DFT results

Experiment gives unstrained Ga2O3 (β, C2/m) a smallest direct gap of 4.9 eV (ARPES). Ga<sub>2</sub>O<sub>3</sub> (R-3, no. 148) (in the Al<sub>2</sub>O<sub>3</sub> lattice) was studied in DFT (PBEsol), where its calculated lowest direct bandgap equals 3.991 eV.

Within MGGAC, KY<sub>2</sub>NbO<sub>6</sub> (C2/m, no. 12) (in the KLa<sub>2</sub>NbO<sub>6</sub> lattice) is found to have a calculated lowest direct bandgap of 4.393 eV.

Sc<sub>2</sub>InGaN<sub>4</sub> (R-3m, no. 166) was studied in HSE12, where its calculated lowest direct bandgap equals 3.927 eV.

ZnSiPSb (Cc, no. 9) (-1.5% isotropic strain within the (001) plane) was studied in HISS+SOC, where its calculated lowest direct bandgap equals 1.777 eV.

Within rVV10, W<sub>3</sub>MoS<sub>5</sub>Se<sub>3</sub> (P3m1, no. 156) (ε = +1.6% along [11-20], all other strain components zero) is found to have a calculated lowest direct bandgap of 0.986 eV.

Ba<sub>2</sub>ZnWO<sub>6</sub> (Fm-3m, no. 225) was studied in HSE06 hybrid DFT, where its calculated lowest direct bandgap equals 4.638 eV.

Bi<sub>3</sub>AsS<sub>3</sub>Te<sub>3</sub> (Pm, no. 6) (in the Bi<sub>3</sub>SbS<sub>3</sub>Te<sub>3</sub> lattice) was studied in r2SCAN+D3(BJ), where its calculated lowest direct bandgap equals 0.599 eV.

PbCl<sub>4</sub> (I-42m, no. 121) (at a pressure of 6 GPa) was studied in HSE06+D3, where its calculated lowest direct bandgap equals 2.598 eV.

When AgGa0.5In0.5Se2 (alloy, I-42d) is measured, the band gap is 1.4 eV (optical transmission edge). Within HSE06 hybrid DFT, Ag<sub>2</sub>InGaSe<sub>4</sub> (I-4, no. 82) is found to have a calculated lowest direct bandgap of 1.198 eV.

Within r2SCANh, Cs<sub>4</sub>BaSr<sub>3</sub>Bi<sub>4</sub> (I-42m, no. 121) (+0.8% isotropic strain within the (001) plane) is found to have a calculated lowest direct bandgap of 1.505 eV.

Within vdW-DF-C09, Sc<sub>4</sub>Al<sub>3</sub>GaO<sub>12</sub> (P-1, no. 2) is found to have a calculated lowest direct bandgap of 4.815 eV.

Within HISS+SOC, Ag<sub>2</sub>ZnBr<sub>4</sub> (I-4, no. 82) (in the Ag<sub>2</sub>ZnCl<sub>4</sub> lattice) is found to have a calculated lowest direct bandgap of 3.704 eV.